DFT results

## K2NaTlO3 (space group P21/c)
HSE06 hybrid DFT results
computed Eg^dir: 2.66 eV

## Hg3BeSe4 (space group P-43m)
r2SCAN+rVV10 results
computed Eg^dir: 0.38 eV

## CaNb3O6 (space group Immm)
HSE06 hybrid DFT results
computed Eg^dir: 0.50 eV

## CdGaSbS (space group R3m)
r2SCANh results
computed Eg^dir: 0.99 eV
computed Eg (with SOC): 0.78 eV
calculated density: 5.17 g cm⁻³
E_hull (compound itself excluded from the hull): 14 meV/atom

## gallium monophosphide (GaP)
B3LYP results
computed Eg^dir: 2.58 eV
computed Eg (with SOC): 2.54 eV
calculated density: 3.95 g cm⁻³
E_hull (compound itself excluded from the hull): -519 meV/atom
lab value: smallest direct gap = 2.74 eV, band gap = 2.25 eV (p-type), density = 4.13 g/cm³ (theoretical density)

## Ca6PbO8 (space group Fm-3m)
HSE06 hybrid DFT results
computed Eg^dir: 3.56 eV
computed Eg (with SOC): 3.46 eV
calculated density: 4.34 g cm⁻³
E_hull (compound itself excluded from the hull): 14 meV/atom

## AlGeTe3 (space group R-3)
HSE06 hybrid DFT results
computed Eg^dir: 1.79 eV

## Ba3As4 (space group Fdd2)
HSE06 hybrid DFT results
computed Eg^dir: 1.01 eV

## weberite-type Y3TaO7 (space group C2221)
HSE06 hybrid DFT results
computed Eg^dir: 5.43 eV
computed Eg (with SOC): 5.12 eV

## InSb3Te6 (space group P21/m)
HSE06 hybrid DFT results
computed Eg^dir: 0.53 eV

## Ca2Zn3S5 (space group I-4m2)
HSE06 hybrid DFT results
computed Eg^dir: 3.27 eV
calculated density: 3.04 g cm⁻³
E_hull (compound itself excluded from the hull): 170 meV/atom

## MgGa2SnN4 (space group Pmn21)
HSE06 hybrid DFT results
computed Eg^dir: 2.57 eV

## CuAlSnSe4 (space group I-4)
HSE06 hybrid DFT results
computed Eg^dir: 1.59 eV

## Te2SO7 (space group Pmn21)
HSE06 hybrid DFT results
computed Eg^dir: 5.01 eV
computed Eg (with SOC): 4.77 eV

## ordered CuGaTe0.5Se1.5 (space group C2)
HSE06 hybrid DFT results
computed Eg^dir: 1.35 eV

## Ba2VO4 (space group P21/c)
HSE06 hybrid DFT results
computed Eg^dir: 2.61 eV

## gallium monotelluride (GaTe) (space group P63/mmc)
HSE06 hybrid DFT results
computed Eg^dir: 1.80 eV
calculated density: 4.93 g cm⁻³
lab value: GaTe (P63/mmc): smallest direct gap = 1.45 eV (film, optical transmission); GaTe (monoclinic, C2/m): density = 5.44 g/cm³

## CuMgV2O7 (space group P2/c)
r2SCAN+U results
computed Eg^dir: 1.44 eV

## Ag2BeSnS4 (space group I-42m)
HSE06 hybrid DFT results
computed Eg^dir: 1.46 eV

## Ca4Ti3O10 (space group Pbca)
HSE06 hybrid DFT results
computed Eg^dir: 4.02 eV

## Cs2CdSnO4 (space group I-4)
HSE06 hybrid DFT results
computed Eg^dir: 3.38 eV

## BaCdO2 (space group Pnma)
r2SCANh results
computed Eg^dir: 2.30 eV
calculated density: 6.96 g cm⁻³
E_hull (compound itself excluded from the hull): -23 meV/atom

## AsN9 (space group P21/c)
HSE06+D3 results
computed Eg^dir: 4.57 eV
calculated density: 2.32 g cm⁻³
E_hull (compound itself excluded from the hull): 760 meV/atom

## MgGaAlTe4 (space group I-4)
HSE06 hybrid DFT results
computed Eg^dir: 2.51 eV
calculated density: 4.58 g cm⁻³
E_hull (compound itself excluded from the hull): -3 meV/atom

## K2GeSe4 (space group P21/c)
HSE06 hybrid DFT results
computed Eg^dir: 2.79 eV

## rock-salt GaN (space group Fm-3m)
HSE06 hybrid DFT results
computed Eg^dir: 4.22 eV
computed Eg (with SOC): 1.94 eV
calculated density: 7.46 g cm⁻³
E_hull (compound itself excluded from the hull): 476 meV/atom
lab value: GaN (hexagonal): band gap = 3.4 eV (298 K, direct, approximate); GaN (hexagonal, P63mc): density = 6.07 g/cm³; GaN (wurtzite, P63mc): band gap = 3.4 eV (optical)

## Sr2TeCl2 (space group P-3m1)
HSE06 hybrid DFT results
computed Eg^dir: 4.19 eV

## BiAs2S4 (space group P1)
HSE06 hybrid DFT results
computed Eg^dir: 1.95 eV
computed Eg (with SOC): 1.36 eV

## GeV3O9 (space group C2/c)
r2SCANh results
computed Eg^dir: 1.36 eV
calculated density: 3.26 g cm⁻³
E_hull (compound itself excluded from the hull): 58 meV/atom

## Li2GaAlTe4 (space group I-4)
HSE06 hybrid DFT results
computed Eg^dir: 2.90 eV
computed Eg (with SOC): 2.27 eV
calculated density: 4.29 g cm⁻³
E_hull (compound itself excluded from the hull): 1 meV/atom

## TlAsO2 (space group Pbcm)
HSE06 hybrid DFT results
computed Eg^dir: 3.22 eV

## Y4Ti3SnO14 (space group R-3m)
HSE06 hybrid DFT results
computed Eg^dir: 4.79 eV
computed Eg (with SOC): 4.76 eV